Simulation summary

## GaAl2B2N5 (Imm2)
LDA results
computed smallest direct gap: 2.877 eV

## tetragonal SrGeP2 (I-42d)
HSE results
computed smallest direct gap: 2.023 eV

## rhombohedral Al2ScGaN4 (R3m)
AM05 results
computed smallest direct gap: 2.208 eV

## Ag2TiSe3 (Imm2)
HSE results
computed smallest direct gap: 1.961 eV

## rhombohedral ordered ZnS0.4Te0.6 (R3m)
HSE results
computed smallest direct gap: 1.278 eV

## monoclinic Ca3PBrI2 (Pm), lattice parameters set to Cd3PBrI2 values
rMGGAC results
computed smallest direct gap: 2.907 eV

## MgZn3Se4 (Pmm2)
DD-PBE0 results
computed smallest direct gap: 2.743 eV

## hexagonal CsSrCO3F (P-6m2), (11-20) in-plane biaxial strain of -0.75%
HSE results
computed smallest direct gap: 6.099 eV

## Al3PAs2 (P3m1), +1% uniaxial strain along [1-100]
SCAN results
computed smallest direct gap: 2.623 eV

## tetragonal Li3TaO4 (I-42m), lattice parameters set to Li3VO4 values
GGA-PBEsol results
computed smallest direct gap: 5.851 eV
lab value: unstrained Li3TaO4 (alloy, Fm-3m): smallest direct gap = 4.95 eV (diffuse reflectance)

## wurtzite ZnO, +0.5% uniaxial strain parallel to [1-100]
HSE results
computed smallest direct gap: 2.351 eV
lab value: unstrained ZnO (P63mc): band gap = 3.2 eV (300 K)

## alpha-NaFeO2-type SrHfN2, (0001) in-plane biaxial strain of +2%
TASK results
computed smallest direct gap: 1.869 eV